{"compound": "Zr8CN7", "space_group": "C2/m", "system": "B substituting for N (site 3 of 4), 14.3% B", "method": "GGA-PBE", "a-axis lattice constant [angstrom]": 21.55, "lattice constant b [angstrom]": 3.284, "c [angstrom]": 5.694, "⟨d_NN⟩ (dopant site, 6-fold coordination) [angstrom]": 2.339, "ΔV_atom/V_atom [%]": 2.432}
{"compound": "InGaO3", "space_group": "Cm", "system": "As substituting for O (next to 2 Ga), 1 in 18", "method": "GGA-PBE", "a-axis lattice constant [angstrom]": 13.53, "lattice constant b [angstrom]": 3.373, "c [angstrom]": 6.069, "ΔV_atom/V_atom [%]": 6.660}
{"compound": "L11 NiCu", "space_group": "R-3m", "method": "GGA-PBEsol", "a-axis lattice constant [angstrom]": 2.472, "c [angstrom]": 12.20, "ρ_calc [g/cm3]": 9.433, "average nearest-neighbor distance [angstrom]": 2.472, "separation of the closest pair of atoms [angstrom]": 2.472}
{"compound": "Cu3Se2", "space_group": "Cmm2", "system": "I substituting for Se (8-fold site), 1 in 12", "method": "GGA-PBEsol", "a-axis lattice constant [angstrom]": 5.416, "lattice constant b [angstrom]": 5.482, "c [angstrom]": 5.625, "⟨d_NN⟩ (dopant site, 8-fold coordination) [angstrom]": 2.867, "ΔV_atom/V_atom [%]": 2.522}
{"compound": "potassium phosphide", "space_group": "P6₃/mmc", "method": "GGA-PBE", "a-axis lattice constant [angstrom]": 5.716, "c [angstrom]": 10.11, "ρ_calc [g/cm3]": 1.722, "average nearest-neighbor distance [angstrom]": 3.310, "separation of the closest pair of atoms [angstrom]": 3.300, "lab value": "a = 5.691, c = 10.05 Å (Na3As type)"}
{"compound": "Si3C", "space_group": "Imm2", "system": "B substituting for Si (site 1 of 3), 1.85% B", "method": "r2SCAN meta-GGA", "a-axis lattice constant [angstrom]": 3.366, "lattice constant b [angstrom]": 11.53, "c [angstrom]": 6.048, "mean dopant–nearest-neighbour distance [angstrom]": 1.730, "ΔV_atom/V_atom [%]": -1.352}
{"compound": "Zn₂NiPd", "space_group": "Pmmm", "system": "palladium-site cadmium, 1 in every 8 substituted", "method": "GGA-PBE", "a-axis lattice constant [angstrom]": 2.807, "lattice constant b [angstrom]": 3.409, "c [angstrom]": 5.635, "⟨d_NN⟩ (dopant site, 12-fold coordination) [angstrom]": 2.764, "ΔV_atom/V_atom [%]": 1.504}
{"compound": "BaZrAl4Ge4", "space_group": "P2/m", "method": "GGA-PBE", "a-axis lattice constant [angstrom]": 7.016, "lattice constant b [angstrom]": 4.251, "c [angstrom]": 7.386, "ρ_calc [g/cm3]": 4.726, "average nearest-neighbor distance [angstrom]": 2.631, "β (conventional cell) [degrees]": 90.59}
{"compound": "ZnAgLi₆", "space_group": "R3̄m", "method": "GGA-PBEsol", "a-axis lattice constant [angstrom]": 4.498, "c [angstrom]": 22.03, "ρ_calc [g/cm3]": 2.774, "average nearest-neighbor distance [angstrom]": 2.748, "separation of the closest pair of atoms [angstrom]": 2.742}
{"compound": "PZT 50/50", "space_group": "Pm", "system": "oxygen-site fluorine (next to 1 Zr), 1 in every 18 substituted", "method": "GGA-PBE", "a-axis lattice constant [angstrom]": 4.065, "lattice constant b [angstrom]": 8.091, "c [angstrom]": 4.381, "mean dopant–nearest-neighbour distance [angstrom]": 2.146, "ΔV_atom/V_atom [%]": 0.471}
{"compound": "Mo6C5", "space_group": "C2/m", "method": "GGA-PBEsol", "a-axis lattice constant [angstrom]": 5.304, "lattice constant b [angstrom]": 9.221, "c [angstrom]": 5.274, "ρ_calc [g/cm3]": 8.691, "average nearest-neighbor distance [angstrom]": 2.074, "β (conventional cell) [degrees]": 109.7}
{"compound": "ZrTiCN", "space_group": "P4/mmm", "method": "r2SCAN meta-GGA", "a-axis lattice constant [angstrom]": 3.206, "c [angstrom]": 4.434}
{"compound": "AuIn2Sn2", "space_group": "C2/m", "method": "GGA-PBE", "a-axis lattice constant [angstrom]": 11.97, "lattice constant b [angstrom]": 3.367, "c [angstrom]": 8.615, "ρ_calc [g/cm3]": 8.588, "average nearest-neighbor distance [angstrom]": 3.003, "β (conventional cell) [degrees]": 132.3}
{"compound": "boron nitride", "space_group": "P6̄m2", "method": "rVV10", "a-axis lattice constant [angstrom]": 2.516, "ρ_calc [g/cm3]": 2.268, "average nearest-neighbor distance [angstrom]": 1.453, "avg. distance from B to its 3 NNs [angstrom]": 1.453, "lab value": "a = 2.504, c = 6.661 Å (α, hexagonal); BN (cubic, zincblende, F-43m): density = 3.48 g/cm³ (theoretical density)"}
{"compound": "Zn₃Mg₃S₂Se₄", "space_group": "P4̄m2", "method": "GGA-PBEsol", "a-axis lattice constant [angstrom]": 4.017, "c [angstrom]": 17.15}
{"compound": "PdTa₂S₆", "space_group": "C2/m", "method": "rev-vdW-DF2", "a-axis lattice constant [angstrom]": 11.84, "lattice constant b [angstrom]": 3.265, "c [angstrom]": 9.971, "lab value": "a = 11.787, b = 3.272, c = 9.971 Å (diffraction, on the paper's own axes)"}
{"compound": "Al₂MgSiO₆", "space_group": "P3̄m1", "method": "PBE+D3(BJ)", "a-axis lattice constant [angstrom]": 2.906, "c [angstrom]": 13.90}
{"compound": "MoWTa₂P₄", "space_group": "Cm", "system": "phosphorus-site arsenic (next to 2 Mo and 4 Ta), x_As = 25%", "method": "r2SCAN meta-GGA", "a-axis lattice constant [angstrom]": 8.732, "lattice constant b [angstrom]": 3.301, "c [angstrom]": 8.699, "⟨d_NN⟩ (dopant site, 6-fold coordination) [angstrom]": 2.547, "ΔV_atom/V_atom [%]": 2.699}
{"compound": "Al₅Rh₂", "space_group": "P6₃/mmc", "system": "rhodium-site iridium (9-fold site), 1 in every 8 substituted", "method": "GGA-PBEsol", "a-axis lattice constant [angstrom]": 7.895, "c [angstrom]": 7.830, "⟨d_NN⟩ (dopant site, 9-fold coordination) [angstrom]": 2.527, "ΔV_atom/V_atom [%]": 0.410}
{"compound": "Bi4V4O15Cl", "space_group": "P1", "method": "r2SCAN meta-GGA", "a-axis lattice constant [angstrom]": 6.931, "lattice constant b [angstrom]": 7.114, "c [angstrom]": 7.389}
{"compound": "Ga₂RbCsS₄", "space_group": "C2", "method": "GGA-PBE", "a-axis lattice constant [angstrom]": 7.755, "lattice constant b [angstrom]": 12.02, "c [angstrom]": 5.995}
{"compound": "TiGe₃Si₂N₈", "space_group": "Pm", "system": "nitrogen-site carbon (site 2 of 8), 1 in every 24 substituted", "method": "GGA-PBEsol", "a-axis lattice constant [angstrom]": 7.950, "lattice constant b [angstrom]": 3.031, "c [angstrom]": 7.989, "⟨d_NN⟩ (dopant site, 3-fold coordination) [angstrom]": 1.902, "ΔV_atom/V_atom [%]": 0.862}
{"compound": "NiNbSi", "space_group": "F4̄3m", "system": "nickel-site platinum, 1 in every 8 substituted", "method": "GGA-PBEsol", "a-axis lattice constant [angstrom]": 5.656, "⟨d_NN⟩ (dopant site, 8-fold coordination) [angstrom]": 2.579, "ΔV_atom/V_atom [%]": 2.232}
{"compound": "WNbC", "space_group": "P4/nmm", "method": "r2SCAN meta-GGA", "a-axis lattice constant [angstrom]": 3.210, "c [angstrom]": 7.640}